Computed values

At the HSEsol level, a two-dimensional (2D) nanosheet of SnBiSbTe₄ (remark: doubtful) shows an ionisation energy of 5.50 eV.
At the r²SCAN+rVV10 level, a two-dimensional (2D) nanosheet of In₃Ga₃Se₄Te₂ (remark: doubtful) shows an ionisation energy of 5.77 eV.
At the PBE level, the (100) surface plane of Ba₄BiSb (I4mm) (8.0 Å film) shows an average DOS within approximately ±0.2 eV of the Fermi level of 0.806 states/eV per atom.
At the PW91 level, B₄N₂AsP (Pm) shows a calculated E_gap of 0.00 eV.
At the r²SCAN+rVV10 level, the (100) surface plane of copper diselenide (Pnnm) (12.5 Å film) shows a work function φ of 5.20 eV.
At the HSE06@PBE level, the (100) surface plane of Al₃PAs₂ (I4̄m2) (3.9 Å film) shows a CBM depth below vacuum of 3.46 eV.
At the MACE-MPA-0 (machine-learned potential) level, Co₂InSb (C2/m) shows a volume per atom of 16.7 Å³ per atom.
According to PBEsol, the (010) surface plane of TiCoSi (Pnma) (7.3 Å film) has an average DOS within approximately ±0.2 eV of the Fermi level of 0.938 states/eV per atom.
At the PBE level, a two-dimensional (2D) nanosheet of BiSbSe₃ shows an a-axis length of 4.120 angstrom, a unit cell dimension b of 7.182 angstrom and an out-of-plane distance between the outermost atoms of 6.985 angstrom.
Experimentally, MgO (Fm-3m) has a band gap of 7.8 eV (direct). At the r2SCAN level, wurtzite MgO (P63mc) shows a calculated E_gap of 4.15 eV.
According to r2SCAN, the (001) surface plane of α-cristobalite germania (18.0 Å film) has a surface energy of 1.68 J/m2.
According to HSE06, the (110) surface of zinc-blende SiGe (F-43m) (6.0 Å film, hydrogen-capped) has a CBM depth below vacuum of 2.93 eV.
At the PBEsol level, the (112̄0) surface plane of dibarium nitride (R3̄m) (5.9 Å film) shows a surface energy of 0.40 J/m2.
At the PBE level, the (110) surface plane of delta-titanium nitride (6.0 Å film) shows an average nearest-neighbor distance ⟨d_NN⟩ of 2.011 angstrom, a distance between the top and bottom atomic planes of the slab of 4.438 angstrom and a shortest interatomic distance of 1.979 angstrom.
According to PBEsol, Ta₅NbCN₂ (P1) has an average DOS within approximately ±0.4 eV of the Fermi level of 0.326 states/eV per atom.
At the r2SCAN level, aluminum incorporated on the germanium sublattice in Ti₃VSi₂Ge₂ (Pmmm) (under -1.6% of biaxial strain in the (001) plane (on the ordered crystal's own axes), 25% Al) shows an average DOS within approximately ±0.4 eV of the Fermi level of 0.612 states/eV per atom.
At the LDA level, ordered InP₀.₅Sb₀.₅ (P3m1) (remark: doubtful) shows an average DOS within approximately ±0.4 eV of the Fermi level of 0.069 states/eV per atom.
According to MACE-MPA-0 (machine-learned potential), gallium incorporated on the tin sublattice (site 2 of 2) in HfSn₃O₈ (P2/m) (1 in 6) has a substitutional energy of 1.14 eV.
At the PBE level, boron incorporated on the carbon sublattice in Si₂CGe (P4̄m2) (12.5% B) shows an average DOS within approximately ±0.4 eV of the Fermi level of 0.183 states/eV per atom.
Experiment gives BaTiO3 (P4mm) a volume of 12.86 Å³/atom (diffraction). According to optB88-vdW, tetragonal BTO (P4mm) has a volume per atom of 13.2 Å³ per atom.
According to PBEsol, the (110) surface plane of ordered W₀.₅Mo₀.₅N (Pmm2) (9.1 Å film) has a surface energy of 2.04 J/m2.
According to PBE+D3, Li₂H₄O₂BrCl (P2₁/m) has a volume per atom of 11.7 Å³ per atom.
According to r²SCAN+D3(BJ), a two-dimensional (2D) nanosheet of ordered InSe₀.₅S₀.₅ (P3m1) (4 layers) has a calculated smallest direct gap of 1.155 eV.
According to PBEsol, a neutral tellurium vacancy in trigonal tellurium (P3₁21) (27-atom cell) has an average outward relaxation of the first-neighbor shell around the defect of -0.136 angstrom and a largest displacement of a host atom of 0.182 angstrom.
At the r2SCAN level, a neutral C vacancy (next to 4 Ti and 2 Zr) in ZrTiC2 (P4/mmm) (32-atom cell, from the pure elements) (remark: doubtful: it includes the strain energy of another functional's geometry) shows an E_f of 0.81 eV.
According to PBEsol, a neutral vacant gallium site (next to 3 As and 1 P) in ordered In₀.₅Ga₀.₅P₀.₂₅As₀.₇₅ (R3m) (32-atom cell) has an average outward relaxation of the first-neighbor shell around the defect of -0.195 angstrom and a largest displacement of a host atom of 0.452 angstrom.
According to PBEsol, Mg₃Cu₃Ag₂ (C222) has a formation energy of -0.06 eV per atom.
At the HSE06@PBE level, the (010) surface plane of AlBN₂ (Cm) (5.4 Å film) shows a calculated E_gap of 3.32 eV.
At the PBEsol level, the (001) surface of SnC (Fm-3m) (9.5 Å film) shows a work function φ of 4.21 eV.
At the PBE level, the (001) surface plane of Li₂HOI (Pnma) (9.9 Å film) shows a distance between the top and bottom atomic planes of the slab of 9.188 angstrom and a shortest interatomic distance of 0.973 angstrom.
At the PBE level, O substituting for N in Ta2NbN3 (P-6) (1 in 18) shows an a-axis length of 5.235 angstrom, a c-axis length of 2.927 angstrom, a mean distance between the dopant and its 5 nearest neighbours of 2.189 angstrom and a relative change in mean atomic volume of 0.196 %.
According to r2SCAN, VMoSTe₃ (P3m1) has an average DOS within approximately ±0.4 eV of the Fermi level of 0.194 states/eV per atom, a spin polarisation in the vicinity of the Fermi level of -0.61 % and a highest spin magnetic moment among all atomic sites of 1.179 μ_B.